DFT results

## Ti3Fe2Ga3 (space group P-62m, no. 189)
HSE results
electronic density of states near the Fermi level (within about 0.4 eV): 0.524 states/eV per atom
highest Γ-point phonon frequency of the simulation cell: 284.9 cm⁻¹

## rutile MgF2 (space group P42/mnm, no. 136)
GGA-PBEsol results
calculated minimum vertical band gap: 6.916 eV
observed: band gap = 12.0 eV

## Ba4Au (space group Pm-3m, no. 221)
WC results
ΔH_f: -0.28 eV/atom

## GeSi9 (space group R3m, no. 160)
GGA-PBEsol results
average volume per atom: 20.3 Å³/atom

## ZnSiN2 (space group I-42d)
r²SCAN results
hole effective mass m_h* harmonically averaged over directions: 1.183 m₀

## LiCu2BiS4 (space group I-42m, no. 121), (001) in-plane biaxial strain of -1.5%
GGA-PBEsol results
average volume per atom: 20.1 Å³/atom

## Cs3Br2I (space group P-3m1)
HSE results
ΔH_f: -1.89 eV/atom

## MgHf2In3 (space group P2/m, no. 10)
HSE results
electronic density of states near the Fermi level (within about 0.4 eV): 0.312 states/eV per atom

## Hg2Mg3S5 (space group R3m, no. 160)
evGW0@r²SCAN results
calculated band gap E_g: 2.09 eV

## 15R-ZnS (space group R3m)
PET-OMAD-S (machine-learned potential) results
average volume per atom: 19.2 Å³/atom
observed: volume = 19.85 Å³/atom (15-layer polytype, diffraction)

## Na2In4I3Cl3 (space group C2, no. 5)
WC results
calculated band gap E_g: 1.43 eV

## Au2Al2SeS3 (space group P1, no. 1)
GGA-PBEsol results
bulk modulus: 78 GPa